With r2SCAN+rVV10, we obtain for GaBAsSb (R3m) a formation energy from the elements of 0.2 eV/atom.

With PBE, we obtain for SrZrO3 (P4mm) a volume of 15 Å³/atom. As measured, SrZrO3 (Pnma) has a volume of 13.79 Å³/atom (diffraction).